First-principles data

compound  space group  measured  theory  formation energy from the elements [eV/atom]
rhombohedral CdRhF6  R-3, #148  -  r2SCAN  -2.0
Ba2CoRuO6  C2/m  -  r2SCAN+U  -2.1
monoclinic CaCr(PO4)2  C2/m, #12  -  r2SCAN+U  -2.6
stannite Cu2MgSnSe4  -  -  r2SCAN  -0.6
monoclinic CrP3O9  P21/c, #14  -  r2SCAN+U  -2.4
orthorhombic ScSe5  Cmcm, #63  -  r2SCAN+rVV10  -0.7
orthorhombic Li2Hg8In3  Cmmm, #65  -  r2SCAN  -0.1
CrReO4  C2/m  -  r2SCAN+U  -2.1
cubic LaCoO3  Pm-3m  LaCoO3 (R-3c): formation enthalpy -1232 kJ/mol (powder, 298.15 K, acid solution calorimetry)  r2SCAN+U  -2.5
YAlO3  R-3c  YAlO3 (perovskite, Pnma): formation enthalpy -1813.4 kJ/mol, or -3.7589 eV/atom (298 K)  r2SCAN  -3.6
Na2CeS3  C2/m  -  r2SCAN  -1.8
triclinic Ni4Mo4O17(O2)  P1, #1  -  r2SCAN+U  -1.5
orthorhombic MgB2C2  Pnnm, #58  -  r2SCAN  -0.2
monoclinic Bi4V2O11  Cm, #8  -  r2SCAN  -1.8
Ba4AgAuO6  Cmcm  -  r2SCAN  -2.1
monoclinic MgB2O4  C2/c, #15  -  r2SCAN  -2.7